Computed values

Task: estimate the r2SCAN meta-GGA result for BaRhAsO6 in P312.
Answer: volume 14 Å³ per atom

Q: What does HSE06 hybrid DFT give for Ca2Pd3Sn2 in R3m?
A: The density of states within about 0.2 eV of the Fermi level is 0.429 states/eV per atom.

Q: What does evGW0@r²SCAN give for tetragonal GaAl2As3 in I-4m2 (1 GPa)?
A: The calculated band gap is 1.7 eV.

Q: What does r²SCAN+D3(BJ) give for monoclinic BiRhI6 in C2 (-2.25% [100] uniaxial strain, lateral dimensions fixed) (remark: without LO-TO splitting)?
A: The highest zone-center phonon is 201 cm⁻¹.

Q: What does HSE06 hybrid DFT give for CuZnAs in P63mc (+2.4% biaxial strain in the (11-20) plane) (remark: without LO-TO splitting)?
A: The highest zone-center phonon is 220 cm⁻¹.

Q: What does DFT (PBEsol) give for trigonal Ge2PtS2Te in P3m1 (remark: without LO-TO splitting)?
A: The highest zone-center phonon is 231 cm⁻¹.

Q: What does vdW-DF3-opt1 give for alpha-nitrogen in Pa-3 (remark: without LO-TO splitting)?
A: The highest zone-center phonon is 2373 cm⁻¹.
Experiment gives it a highest zone-centre phonon of 2328 cm⁻¹ (Raman).

Task: estimate the DFT (PBEsol) result for orthorhombic TiRuAuPt in Pmmm (using the TiRuIrPt cell parameters).
Answer: phonon-limited resistivity at 300 K 20 μΩ cm